At the DFT-r2SCAN level, Cs2NaLi2Br5 (space group P1, triclinic) (+1.5% uniaxial strain along [100]) (remark: doubtful: the cell's symmetry or starting geometry may have kept it from a lower structure) shows a theoretical Eg (direct) of 4.902 eV.
According to DFT-HSE06, ZnHg4S4Se (space group P1, triclinic) has a theoretical Eg (direct) of 0.722 eV.
At the DFT-HSE06 level, CaLa2ZrO6 (space group R3) (on the lattice of CaY2ZrO6) shows a theoretical Eg (direct) of 6.312 eV.
At the BEEF-vdW level, Cu2MoO4 (space group C2/c, monoclinic) shows a theoretical Eg (direct) of 1.050 eV.
At the DFT-HSE06 level, beryllium nitride (space group P63/mmc, hexagonal) (+1.5% biaxial strain in the (0001) plane) shows a theoretical Eg (direct) of 6.052 eV, a directionally averaged hole effective mass (harmonic mean) of 0.740 m₀, a strain energy of 5.352 meV/atom and a mean in-plane normal stress in the tension-positive convention of 8.530 GPa. Experimentally, Be3N2 (Ia-3) has a band gap of 3.8 eV (film, ellipsometry).
At the DFT-HSE06 level, Rb2SBr4 (space group I4/mmm, tetragonal) (+1.5% shear strain between [100] and [001]) shows a theoretical Eg (direct) of 3.180 eV, a strain energy of 0.146 meV/atom and a shearing stress of 0.075 GPa.
According to DFT-HSE06, NaLi2LaBi2 (space group P-3m1, trigonal) has a theoretical Eg (direct) of 1.270 eV and a directionally averaged hole effective mass (harmonic mean) of 0.199 m₀.
At the DFT-HSE06 level, BaCa3Ge4O12 (space group Pm, monoclinic) (-1.2% biaxial strain in the (100) plane) shows a theoretical Eg (direct) of 3.154 eV.
At the DFT-PBEsol level, Tl3SeO4F (space group I4/mcm, tetragonal) (+2.4% uniaxial strain along [001]) shows a theoretical Eg (direct) of 2.601 eV.
At the DFT-HSE06 level, In4AsSb3 (space group I-42m) (on the lattice of Ga4AsSb3) shows a theoretical Eg (direct) of 1.232 eV.
According to DFT-HSE06, Ag2Cu2AlInGa2Se4Te4 (space group C2, monoclinic) (+2% biaxial strain in the (100) plane, other dimensions held) has a theoretical Eg (direct) of 1.104 eV.
At the SCAN level, Ag2Al2S3Te (space group C2, monoclinic) (-0.8% uniaxial strain along [001]) shows a theoretical Eg (direct) of 2.014 eV.
At the B3PW91 level, BaAl2ZrO6 (space group R32, rhombohedral) (on the lattice of BaAl2TiO6) shows a theoretical Eg (direct) of 4.837 eV.
According to DFT-HSE06, Na3VTe4 (space group I-43m, cubic) has a theoretical Eg (direct) of 0.879 eV, an isotropic shear modulus μ (Hill approximation) of 3.40 GPa, an E_VRH of 9.62 GPa, an elastic stiffness constant C11 of 28.69 GPa, an elastic stiffness constant C12 of 13.08 GPa and an elastic stiffness constant C44 of 1.80 GPa.
According to DD-RSH-CAM, C8H9NSe (space group P-1, triclinic) (at 1.5 GPa) has a theoretical Eg (direct) of 3.671 eV.
According to evGW0@r2SCAN, YSc4GaN6 (space group P3m1, trigonal) (on the lattice of YSc4InN6) has a theoretical Eg (direct) of 2.235 eV.
At the DFT-HSE06 level, SnGe12Si3 (space group Pm) shows a theoretical Eg (direct) of 0.630 eV.
According to DFT-HSE06, Hg6ZnCd5Se4Te8 (space group Fmm2, orthorhombic) (+2.4% shear strain between [100] and [010]) has a theoretical Eg (direct) of 0.484 eV.
At the DFT-HSE06 level, monoclinic Ba2BiTaO6 shows a theoretical Eg (direct) of 3.598 eV and a median photon energy hν for optical transitions of 8.569 eV. As measured, Ba2BiTaO6 (R-3) has a band gap of 3.2 eV (film, 40 nm, optical absorption).
According to HSE06@PBE, Ga2Al2Se3S (space group P3m1, trigonal) (at 4 GPa) has a theoretical Eg (direct) of 2.394 eV.
At the GLLB-SC level, ZnO2 (space group Pa-3) (+1% uniaxial strain along [110]) shows a theoretical Eg (direct) of 4.247 eV.
At the RS-DDH level, Sr2TaNO3 (space group Immm, orthorhombic) (-1.5% biaxial strain in the (001) plane) shows a theoretical Eg (direct) of 1.764 eV.
At the DFT-HSE06 level, Sc3Ga2Al2N7 (space group R3m) (+2.4% uniaxial strain along [11-20]) shows a theoretical Eg (direct) of 2.491 eV, a directionally averaged hole effective mass (harmonic mean) of 0.546 m₀, a strain energy of 6.594 meV/atom and a uniaxial stress σ (positive in tension) of 8.719 GPa.
At the r2SCAN+SOC level, ThRhP (space group F-43m, cubic) shows a theoretical Eg (direct) of 1.273 eV.